Calculated properties

Within HSE06, TiNbMoCu in No. 216 ((001) biaxial strain, ε = -0.5%) is found to have a V/N of 15 Å^3/atom. TiNb5 in No. 12 was studied in HSE06 (remark: without LO-TO splitting), where its highest-frequency Γ mode without LO–TO splitting equals 207 cm-1. Within PBEsol, CsCaCuSe2 in Cmme (remark: without LO-TO splitting) is found to have a highest-frequency Γ mode without LO–TO splitting of 318 cm-1. Cu was studied in r²SCAN+rVV10, where its computed energy gap equals 0.0 eV. In experiments on Cu (Fm-3m), the band gap is 0 eV (a metal, no gap). Within r2SCAN, ZnO in P42/mnm (remark: without LO-TO splitting) is found to have a highest-frequency Γ mode without LO–TO splitting of 589 cm-1. Experimentally, ZnO (P63mc) has a highest zone-centre phonon of 552 cm⁻¹ (the silent B1 mode, at 10 K, by inelastic neutron scattering, on a single crystal). TiIrCoGe in No. 119 (uniaxial [001] strain of +1%) was studied in r2SCAN, where its strain energy per atom equals 1.040 meV atom⁻¹ and its applied uniaxial stress (σ > 0 for tension) equals 2.489 GPa. Cu3Sn in P63/mmc (-1% biaxial strain in the (0001) plane) was studied in PET-OMAD-S (machine-learned potential), where its strain energy per atom equals 1.221 meV atom⁻¹ and its average of the two in-plane principal stresses (tension taken as positive) equals -1.413 GPa. Pd3AgCu2 in P-3m1 was studied in PBEsol, where its electronic density of states near the Fermi level (within about 0.2 eV) equals 0.484 states/eV per atom, its shear modulus (VRH average) equals 63.77 GPa, its E_VRH equals 170.7 GPa, its C11 equals 280.8 GPa, its C12 equals 125.0 GPa and its C13 equals 119.6 GPa. W2MoNi in No. 123 was studied in PBEsol, where its enthalpy of formation equals 0.1 eV per atom. Within PBEsol, CaInAlCl4F2 in No. 5 (remark: doubtful) is found to have a hole effective mass m_h* harmonically averaged over directions of 2.056 m₀. Within MACE-MPA-0 (machine-learned potential), Sn5GeS2Se2Te2 in No. 8 is found to have an enthalpy of formation of -0.3 eV per atom. Within r2SCAN, YCuOSe in No. 129 (at 2.5 gigapascals) is found to have a wavenumber of the lowest-lying optical phonon at the Brillouin zone centre (negative if imaginary) of 65.27 cm-1, an average electronic part of the relative permittivity of 7.026 and a direction-averaged n(0) of 2.651. Within PBEsol+D3(BJ), MgZn3S3Te in P3m1 (remark: doubtful: it includes the strain energy of another functional's geometry) is found to have an enthalpy of formation of -0.7 eV per atom. Ti4IrAg in No. 123 (at 4 gigapascals) was studied in r2SCAN, where its V/N equals 16 Å^3/atom. Within HSE06, L12 NbIr3 ((001) biaxial strain, ε = +0.75%) is found to have a wavenumber of the lowest-lying optical phonon at the Brillouin zone centre (negative if imaginary) of 137.4 cm-1. Within r2SCAN, Ge3Si2 in No. 166 is found to have a V/N of 22 Å^3/atom. Ba4Mg2Sb3As in Cm was studied in PBEsol, where its K_0 equals 34 GPa. Sr6CuN in No. 12 was studied in PBEsol, where its V/N equals 37 Å^3/atom. Na2PdH6 in No. 225 (uniaxial [001] strain of +2%) was studied in r²SCAN+D3(BJ), where its wavenumber of the lowest-lying optical phonon at the Brillouin zone centre (negative if imaginary) equals 149.6 cm-1, its average electronic part of the relative permittivity equals 3.369, its direction-averaged n(0) equals 1.835 and its n_e − n_o equals -0.002. Within HSE06, Sn5Si2C in No. 156 (at 4 gigapascals) is found to have a V/N of 24 Å^3/atom. Within r2SCAN, beta1-Ni3Si (uniaxial [110] strain of -1%) is found to have a wavenumber of the lowest-lying optical phonon at the Brillouin zone centre (negative if imaginary) of 211.5 cm-1. Within TPSSh, Cd2MgS2Te in No. 156 is found to have a V/N of 28 Å^3/atom. Within r2SCAN, Pt3Zn2Al in No. 65 is found to have a V/N of 14 Å^3/atom. Within PBEsol, wurtzite AlSb in No. 186 (-2.25% equibiaxial strain in (0001), other strain components zero) is found to have a strain energy per atom of 13.07 meV atom⁻¹ and an average of the two in-plane principal stresses (tension taken as positive) of -3.283 GPa.